LuTlSe2 (R-3m): theory against experiment

### Lattice constant a
| source | value | notes |
|---|---|---|
| experiment | 4.11 Å | α-NaFeO2 type |
| PBEsol | 4.028 Å | calculated |
| r2SCAN | 4.088 Å | calculated |

### Lattice constant c
| source | value | notes |
|---|---|---|
| experiment | 23.177 Å | powder XRD |
| PBEsol | 22.91 Å | calculated |
| r2SCAN | 23.28 Å | calculated |